Simulation summary

formula  symmetry  case  theory  remark  highest optical phonon frequency at Γ [cm-1]  experiment
hcp Cu  P6₃/mmc  -  GFN1-xTB (tight binding)  without LO-TO splitting  149  -
hcp Sc  -  1.5 GPa  MACE-MPA-0 (machine-learned potential)  without LO-TO splitting  232  Sc (P63/mmc) at ambient pressure: highest zone-centre phonon 230.5 cm⁻¹ (inelastic neutron scattering)
β-quartz SiO₂  -  under biaxial strain of +0.8% in the (0001) plane  PET-MAD-S 1.6 (machine-learned potential)  without LO-TO splitting  1145  unstrained SiO2 (P42/mnm): highest zone-centre phonon 966.2 cm⁻¹ (Raman)
hcp Hf  P6₃/mmc  -  optB88-vdW  without LO-TO splitting  80  -
delta-AuSn  P63/mmc  -  r²SCAN  without LO-TO splitting  155  -
trigonal ZnGeNAs  P3m1  -  GGA-PBEsol  without LO-TO splitting  518  -
orthorhombic Al₂PtTi  Pmn2₁  -  PET-OMat-S (machine-learned potential)  without LO-TO splitting  369  -
TlSbHf2O6  Amm2  -  MACE-MPA-0 (machine-learned potential)  without LO-TO splitting  698  -
cubic InAs  F4̄3m  under biaxial strain of +1.5% in the (110) plane  GGA-PBE  without LO-TO splitting  197  unstrained InAs (F-43m): highest zone-centre phonon 216.3 cm⁻¹ (Raman line scan)
KNbO3  P4mm  +2.4% uniaxial strain along [100]  r2SCAN+D3(BJ)  without LO-TO splitting  586  unstrained KNbO3 (orthorhombic perovskite, Amm2): highest zone-centre phonon 602 cm⁻¹ (ceramic, 300 K, Raman scattering)
trigonal CuAl₂  P3̄m1  +4.5% biaxial strain in (112̄0), no Poisson relaxation  PET-OMat-S (machine-learned potential)  without LO-TO splitting  266  -
tetragonal Ir₂ThSi₂  P4/nmm  under biaxial strain of -1.5% in the (001) plane  r²SCAN  without LO-TO splitting  432  -
orthorhombic TiTaSi₂  Cmmm  under biaxial strain of -0.8% in the (010) plane  PET-OMAD-S (machine-learned potential)  without LO-TO splitting  405  -
tetragonal ordered Zr₀.₂₅Ti₀.₇₅S₂  P4̄m2  -  GFN1-xTB (tight binding)  doubtful: it relaxed to a cell whose proportions differ from the given one's by over 8%; without LO-TO splitting  474  -
tetragonal ordered Cd₀.₅Zn₀.₅S  P4̄m2  -  GGA-PBE  without LO-TO splitting  291  -
trigonal ordered Cd₀.₅Mg₀.₅S  P3m1  -  GGA-PBE  without LO-TO splitting  316  -